First-principles data

Calculations on BiSbTe3 in R3m, rhombohedral with PBE+D3(BJ) yield an a-axis lattice constant of 4.330 Å, a lattice parameter c of 29.91 Å, a crystal density of 7.321 g/cm^3, an average nearest-neighbour interatomic distance of 3.063 Å and a mean interlayer d-spacing of 9.969 Å.

Calculations on ordered Mg0.25Zn0.75O in Pm, monoclinic with PBEsol yield an a-axis lattice constant of 5.193 Å, a unit-cell parameter b of 3.256 Å and a lattice parameter c of 5.609 Å.

With r2SCAN, we obtain for the point defect Re_{Mo} in ordered W0.5Mo0.5Ge0.5Si1.5 in P4mm, tetragonal (1 in 4) an a-axis lattice constant of 3.234 Å, a lattice parameter c of 7.898 Å, a mean dopant–neighbour distance over the 10 closest atoms of 2.627 Å and a relative variation of the volume per atom of -0.357 %.

Measurements on ZrO2 (P42/nmc) find a = 3.599, c = 5.159 Å (powder X-ray diffraction) and a density of 6.1 g/cm³ (tetragonal). Calculations on zirconium dioxide (ZrO2) in P4_2/nmc, tetragonal with r2SCAN yield an a-axis lattice constant of 3.603 Å, a lattice parameter c of 5.225 Å, a crystal density of 6.032 g/cm^3, an average nearest-neighbour interatomic distance of 2.077 Å and a shortest interatomic distance of 2.077 Å.

Calculations on the point defect Sb_{Mo} in CrMo2N3 in P-6m2, hexagonal (12.5% Sb) with PBEsol yield an a-axis lattice constant of 2.825 Å, a lattice parameter c of 8.340 Å, a mean dopant–neighbour distance over the 6 closest atoms of 2.337 Å and a relative variation of the volume per atom of 3.637 %.

With PBE, we obtain for In2CTe in R3m, rhombohedral an a-axis lattice constant of 4.013 Å, a lattice parameter c of 22.11 Å, a crystal density of 5.967 g/cm^3, an average nearest-neighbour interatomic distance of 2.395 Å and a shortest interatomic distance of 2.201 Å.

Calculations on the point defect Al_{Ga} (next to 1 N) in Ga2NP in P3m1, trigonal (1 in 18) with PBEsol yield an a-axis lattice constant of 3.502 Å, a lattice parameter c of 5.839 Å, a ⟨d_NN⟩ at the dopant site of 1.878 Å and a relative variation of the volume per atom of -0.056 %.

Calculations on the point defect Al_{Sn} (next to 5 S and 1 Se) in ordered SnS1.5Se0.5 in Ima2, orthorhombic (1 in 8) with PBE yield an a-axis lattice constant of 7.699 Å, a unit-cell parameter b of 10.63 Å, a lattice parameter c of 7.230 Å, a mean dopant–neighbour distance over the 6 closest atoms of 2.489 Å and a relative variation of the volume per atom of -2.746 %.

With PBE, we obtain for a thin (100)-oriented layer of WTa (about 8 Å thick) an a-axis lattice constant of 4.549 Å, a unit-cell parameter b of 4.622 Å, an average nearest-neighbour interatomic distance of 2.692 Å and a thickness between the outermost atoms of 6.310 Å.

With r2SCAN, we obtain for the point defect Al_{Si} (next to 4 Si) in ordered Si0.5Ge0.5 in P-3m1, trigonal (1 in 16) an a-axis lattice constant of 3.912 Å, a lattice parameter c of 12.98 Å, a mean dopant–neighbour distance over the 4 closest atoms of 2.433 Å and a relative variation of the volume per atom of 0.744 %.

With PBEsol, we obtain for willemite-II silicon nitride an a-axis lattice constant of 6.474 Å.

With PBE+D3(BJ), we obtain for ordered BiSbSe1.5Te1.5 in Pm, monoclinic an a-axis lattice constant of 7.282 Å, a unit-cell parameter b of 4.206 Å, a lattice parameter c of 10.02 Å, a crystal density of 7.145 g/cm^3, an average nearest-neighbour interatomic distance of 2.946 Å and a β angle of the conventional unit cell of 104.0 degrees.

Calculations on Zn substituting for Ni (next to 4 Co, 4 Fe and 4 Ni) in Fe2Co3Ni3 in P4mm (8.33% Zn) with PBEsol yield an a-axis lattice constant of 3.504 Å, a lattice parameter c of 6.930 Å, a mean dopant–neighbour distance over the 12 closest atoms of 2.498 Å and a relative variation of the volume per atom of 0.547 %.

With r2SCAN, we obtain for ordered Mg0.2Cd0.4Zn0.4Te0.05S0.95 in R3m, rhombohedral an a-axis lattice constant of 8.003 Å and a lattice parameter c of 49.54 Å.

Calculations on In4AgNi6Pd in Pmm2, orthorhombic with PBE yield an a-axis lattice constant of 4.432 Å, a unit-cell parameter b of 5.185 Å, a lattice parameter c of 8.868 Å, a crystal density of 8.357 g/cm^3, an average nearest-neighbour interatomic distance of 2.569 Å and an average distance between Ni and its 10 nearest neighbours of 2.614 Å.

With PBEsol, we obtain for a substitutional vanadium impurity at the Sn site in SnTi2CdO6 in R3, rhombohedral (1 in 4) an a-axis lattice constant of 5.253 Å, a lattice parameter c of 15.03 Å, a mean dopant–neighbour distance over the 6 closest atoms of 2.114 Å and a relative variation of the volume per atom of -2.999 %.

Calculations on ordered WS1.5Se0.5 in P-3m1, trigonal with PBE+D3(BJ) yield an a-axis lattice constant of 3.184 Å and a lattice parameter c of 24.62 Å.

With r2SCAN+D3(BJ), we obtain for the point defect As_{Se} in 1T-titanium diselenide in P-3m1, trigonal (25% As) an a-axis lattice constant of 3.470 Å, a lattice parameter c of 5.992 Å, a mean dopant–neighbour distance over the 3 closest atoms of 2.614 Å and a relative variation of the volume per atom of -4.322 %.

Calculations on P substituting for As (site 3 of 5) in Ga3Al3As5Sb in P3m1 (1 in 15) with PBE yield an a-axis lattice constant of 4.096 Å, a lattice parameter c of 20.28 Å, a mean dopant–neighbour distance over the 4 closest atoms of 2.427 Å and a relative variation of the volume per atom of -0.708 %.

With PBE, we obtain for Al substituting for Ge (site 2 of 5) in Ge4Si in I-4m2 (6.25% Al) an a-axis lattice constant of 4.022 Å, a lattice parameter c of 28.62 Å, a mean dopant–neighbour distance over the 4 closest atoms of 2.472 Å and a relative variation of the volume per atom of 0.519 %.

Calculations on the point defect Sn_{Sb} in CuSrSb in P6_3/mmc, hexagonal (1 in 8) with r2SCAN yield an a-axis lattice constant of 4.499 Å, a lattice parameter c of 8.998 Å, a mean dopant–neighbour distance over the 3 closest atoms of 2.582 Å and a relative variation of the volume per atom of 0.474 %.

With PBEsol, we obtain for Mn3Sn in P63/mmc an a-axis lattice constant of 5.368 Å, a lattice parameter c of 4.248 Å, a crystal density of 8.883 g/cm^3, an average nearest-neighbour interatomic distance of 2.497 Å and a shortest interatomic distance of 2.433 Å.

Experiment gives Bi2Se3 (R-3m) a = 4.14, c = 28.701 Å (rhombohedral, 300 K, hexagonal setting, powder XRD). With PBE+D3(BJ), we obtain for rhombohedral Bi2Se3 in R-3m an a-axis lattice constant of 4.145 Å and a lattice parameter c of 28.42 Å.

With PBEsol, we obtain for NiPtGeSi in P4mm, tetragonal an a-axis lattice constant of 3.357 Å, a lattice parameter c of 4.852 Å, a crystal density of 10.77 g/cm^3, an average nearest-neighbour interatomic distance of 2.349 Å and a shortest interatomic distance of 2.344 Å.

With r2SCAN, we obtain for the point defect Ga_{Hg} in HgKAs in P6_3/mmc, hexagonal (1 in 8) an a-axis lattice constant of 4.553 Å, a lattice parameter c of 9.946 Å, a mean dopant–neighbour distance over the 3 closest atoms of 2.488 Å and a relative variation of the volume per atom of -0.432 %.

With PBE+D3(BJ), we obtain for Bi substituting for Se (next to 3 Nb) in WNbS2Se2 in P3m1 (12.5% Bi) an a-axis lattice constant of 3.249 Å, a lattice parameter c of 12.84 Å, a mean dopant–neighbour distance over the 3 closest atoms of 3.022 Å and a relative variation of the volume per atom of 1.520 %.

With r2SCAN, we obtain for the point defect S_{N} in B1 indium(III) nitride (1 in 16) an a-axis lattice constant of 4.731 Å, a mean dopant–neighbour distance over the 6 closest atoms of 2.531 Å and a relative variation of the volume per atom of 4.522 %.

Calculations on Ti substituting for In in YInN2 in P4/mmm (1 in 8) with PBE yield an a-axis lattice constant of 3.426 Å, a lattice parameter c of 4.788 Å, a mean dopant–neighbour distance over the 6 closest atoms of 2.265 Å and a relative variation of the volume per atom of 0.067 %.

Calculations on the point defect Sn_{Al} (site 1 of 4) in Al4Ga3P2As5 in Cm, monoclinic (12.5% Sn) with PBEsol yield an a-axis lattice constant of 17.34 Å, a unit-cell parameter b of 4.014 Å, a lattice parameter c of 9.762 Å, a mean dopant–neighbour distance over the 4 closest atoms of 2.638 Å and a relative variation of the volume per atom of 1.901 %.

With PBEsol, we obtain for the point defect Pb_{Al} (next to 6 Al, 4 Cu and 4 Ru) in Al3Cu2Ru in Pmma, orthorhombic (1 in 12) an a-axis lattice constant of 5.862 Å, a unit-cell parameter b of 3.053 Å, a lattice parameter c of 8.997 Å, a mean dopant–neighbour distance over the 14 closest atoms of 2.844 Å and a relative variation of the volume per atom of 3.622 %.

Calculations on Zn2SSe in Cm with PBE yield an a-axis lattice constant of 6.844 Å, a unit-cell parameter b of 3.954 Å, a lattice parameter c of 6.851 Å, a crystal density of 4.592 g/cm^3, an average nearest-neighbour interatomic distance of 2.389 Å and an average distance between Zn and its 4 nearest neighbours of 2.422 Å.

With PBE, we obtain for the point defect Cd_{In} (site 1 of 3) in ordered Sc0.625In0.375N in Cm, monoclinic (1 in 6) an a-axis lattice constant of 14.18 Å, a unit-cell parameter b of 3.256 Å, a lattice parameter c of 10.77 Å, a mean dopant–neighbour distance over the 6 closest atoms of 2.400 Å and a relative variation of the volume per atom of 0.406 %.